Computed values

We ran PET-OMAD-S (machine-learned potential) on TiAl3-type NbGa$_3$ and found that its volume is 15.5 Å³ per atom. As measured, it has a volume of 15.65 Å³/atom (293 K, diffraction). When rock-salt VC (space group Fm-3m) (at 15 GPa) is calculated with PET-MAD-S 1.6 (machine-learned potential), the volume is 8.4 Å³ per atom. Measurements on VC (Fm-3m) at ambient pressure find a volume of 9.14 Å³/atom (diffraction). When Ho$_4$NiCd (space group F-43m, cubic) is calculated with GGA-PBE, the volume is 25.2 Å³ per atom. We ran GGA-PBEsol on Ba$_2$NbZrO$_6$ (space group P4/mmm, tetragonal) ((100) in-plane biaxial strain of -4.5%) and found that its volume is 13.3 Å³ per atom. When CaAl$_2$Si$_2$ (space group P-3m1, trigonal) ((0001) in-plane biaxial strain of +1%) is calculated with SevenNet-0 (machine-learned potential), the volume is 21.5 Å³ per atom. In experiments on unstrained CaAl2Si2 (P-3m1), the volume is 21.11 Å³/atom (diffraction). We ran GGA-PBE on Hg$_2$SSe (space group P3m1, trigonal) and found that its volume is 28.9 Å³ per atom. When Si$_3$GeSn$_2$ (space group Imm2, orthorhombic) (ε_[001] = -1.6%, uniaxial) is calculated with GGA-PBEsol, the volume is 24.6 Å³ per atom. When Al4TeSeS2 (space group P3m1) is calculated with LDA, the volume is 23.7 Å³ per atom. We ran GGA-PBEsol on VSi$_5$C$_6$ (space group P-4m2, tetragonal) (ε_[001] = +0.75%, uniaxial) and found that its volume is 10.6 Å³ per atom. When KLiTa$_2$O$_6$ (space group R32, rhombohedral) is calculated with PET-MAD-S 1.6+D3(BJ) (machine-learned potential), the volume is 11.9 Å³ per atom. When Ru2Ge3 (space group I4/mmm) is calculated with MACE-MPA-0 (machine-learned potential), the volume is 14.6 Å³ per atom. As measured, Ru2Ge3 (Pbcn) has a volume of 14.68 Å³/atom (diffraction). When NbVO$_5$ (space group Cm, monoclinic) ((010) in-plane biaxial strain of +1.2%) is calculated with GGA-PBEsol, the volume is 13.2 Å³ per atom.